| Formula | Space group | experiment | Theory | Result |
|---|---|---|---|---|
| tetragonal BeSO4 | #82 | a = 4.49, c = 6.9 Å (diffraction) | LAK | lattice constant a 4.465 angstrom; lattice parameter c 6.914 angstrom |
| antifluorite Li2S | Fm-3m | a = 5.708 Å (antifluorite) | optB86b-vdW | lattice constant a 5.679 angstrom |